## Mn<sub>2</sub>HfTeO<sub>8</sub> (space group Cmmm), (001)-layered antiferromagnetic order
mBEEF results
net spin moment: 0.00 Bohr magnetons per atom

## rock-salt HgO (space group Fm-3m), at 12 GPa
PBEsol results
calculated electronic band gap: 0.00 eV
experimental value: HgO (Pnma) at ambient pressure: band gap = 1.9 eV (powder)

## AgMn2SbTe4 (space group I-42m)
PBEsol results
remark: not the ground state
net spin moment: 1.23 Bohr magnetons per atom

## ZnCd<sub>5</sub>O<sub>6</sub> (zinc cadmium oxide) (space group P31m)
PBEsol results
lattice parameter a: 6.144 Å
c-axis lattice parameter: 5.607 Å
mass density: 6.555 g/cm³
mean distance to the closest neighbouring atom: 2.092 Å

## Gd<sub>2</sub>C (gadolinium carbide) (space group R-3m), -3% strain along the [0001] axis, no transverse cell relaxation
PBEsol results
net spin moment: 5.12 Bohr magnetons per atom
experimental value: unstrained Gd2C (anti-CdCl2-type layered rhombohedral, R-3m): saturation moment per atom = 5.2 μB (single crystal, 2 K, vibrating sample magnetometry)

## intermetallic Mn<sub>5</sub>CoNi (space group R3m)
r2SCAN results
density of states within about 0.2 eV of the Fermi energy: 1.345 states/eV per atom

## Sc<sub>9</sub>Al<sub>3</sub>N<sub>2</sub> (scandium aluminum nitride) (space group P-3m1), pressure: 4 GPa
TM results
remark: doubtful: the average over energy may be far from the value at the Fermi level itself, and can even change the other way
density of states within about 0.4 eV of the Fermi energy: 0.757 states/eV per atom

## intermetallic CoPt<sub>2</sub>Ni<sub>9</sub> (space group P4/mmm)
EAM (force field) results
lowest Γ-point phonon frequency excluding acoustic modes (imaginary reported as negative): 79.19 cm-1

## intermetallic PtNiAl<sub>2</sub> (space group Pm-3m)
PBEsol results
cell volume per atom: 13.1 Å3/atom

## SnPt<sub>3</sub>S<sub>8</sub> (tin platinum sulfide) (space group P-3m1)
r2SCAN+D3(BJ) results
m<sub>e</sub>*: 0.60 m₀

## Sn<sub>5</sub>S<sub>3</sub>Se<sub>2</sub> (space group Immm)
r2SCAN results
remark: doubtful: it includes the strain energy of another functional's geometry
ΔE<sub>f</sub>: -0.39 eV per atom

## TiSnS<sub>2</sub>Se<sub>2</sub> (space group Cm)
TM results
remark: doubtful: it includes the strain energy of another functional's geometry
ΔE<sub>f</sub>: -0.84 eV per atom

## C<sub>10</sub>Br<sub>8</sub> (space group P2<sub>1</sub>/c)
PBEsol+D3(BJ) results
m<sub>e</sub>*: 1.78 m₀

## K<sub>3</sub>Tl<sub>2</sub>AuO<sub>2</sub>Te (space group P-4m2)
HISS results
remark: doubtful
orientationally averaged effective hole mass (harmonic average): 0.787 m₀

## PtCo2 (space group Fd-3m), spins parallel
vdW-DF2 results
density of states within about 0.2 eV of the Fermi energy: 1.624 states/eV per atom
spin polarization P close to the Fermi level: -83.59 %
largest local spin magnetic moment μ<sub>spin</sub>: 1.809 Bohr magnetons

## intermetallic Sc<sub>5</sub>Co<sub>4</sub>Ga (space group P4/mmm)
LDA results
density of states within about 0.2 eV of the Fermi energy: 0.577 states/eV per atom
largest local spin magnetic moment μ<sub>spin</sub>: 0.000 Bohr magnetons

## MgZnSe2 (space group R3m), +2.4% biaxial strain in the (10-10) plane
HSE06 results
calculated electronic band gap: 2.44 eV

## Al<sub>2</sub>GeSe (space group I-42d)
SevenNet-0 (machine-learned potential) results
lowest Γ-point phonon frequency excluding acoustic modes (imaginary reported as negative): 76.99 cm-1

## intermetallic MnNiCu<sub>5</sub> (space group Cm)
PBEsol results
remark: not the ground state
cell volume per atom: 11.4 Å3/atom

## Ti6CrWFe4 (space group I4/mmm)
PET-OMat-S (machine-learned potential) results
remark: without LO-TO splitting
highest-frequency Γ mode without LO–TO splitting: 353 cm-1

## C<sub>6</sub>H<sub>12</sub>N<sub>4</sub>O<sub>8</sub>Sn (space group P-1)
rVV10 results
calculated electronic band gap: 2.77 eV

## Ga<sub>7</sub>AlSe<sub>8</sub> (gallium aluminum selenide) (space group P3m1)
HSE06+D3(BJ) results
m<sub>e</sub>*: 0.43 m₀

## Zn<sub>4</sub>P<sub>6</sub>N<sub>12</sub>S (space group I-43m), -1.5% [111] uniaxial strain
r2SCAN results
remark: doubtful
orientationally averaged effective hole mass (harmonic average): 1.963 m₀

## Ge<sub>6</sub>SSe<sub>2</sub>Te<sub>3</sub> (space group C2/m)
PBEsol results
remark: doubtful: the gap is so narrow that the bands may be crossed or inverted
calculated minimum direct band gap: 0.090 eV

## Mn5Ta (space group P-62m)
PBEsol results
cell volume per atom: 11.8 Å3/atom

## C<sub>10</sub>H<sub>6</sub>Cl<sub>2</sub>N<sub>2</sub>S<sub>2</sub> (space group P-1), pressure: 3 GPa
MGGAC results
orientationally averaged effective hole mass (harmonic average): 3.841 m₀

## NiCuGaAl (space group F-43m)
PBEsol results
second-order elastic constant C<sub>44</sub>: 100.7 GPa
Poisson's ratio (Voigt–Reuss–Hill average): 0.359

## MnNb<sub>2</sub>O<sub>6</sub> (manganese niobium oxide) (space group P4<sub>2</sub>/mnm)
r2SCAN results
ΔE<sub>f</sub>: -2.73 eV per atom

## CaSc<sub>2</sub>O<sub>4</sub> (calcium scandium oxide) (space group Pnma), pressure: 5 GPa
HSE06 results
calculated electronic band gap: 5.21 eV

## CO<sub>2</sub> (space group P4<sub>2</sub>/mnm), pressure: 2 GPa
revTPSS results
remark: doubtful
orientationally averaged effective hole mass (harmonic average): 2.680 m₀

## AlGaN<sub>2</sub> (aluminum gallium nitride) (space group P3m1), -2.4% [11-20] uniaxial strain
MACE-MPA-0+D3(BJ) (machine-learned potential) results
cell volume per atom: 10.8 Å3/atom

## PbTeWO6 (space group P3)
WC results
orientationally averaged effective hole mass (harmonic average): 1.192 m₀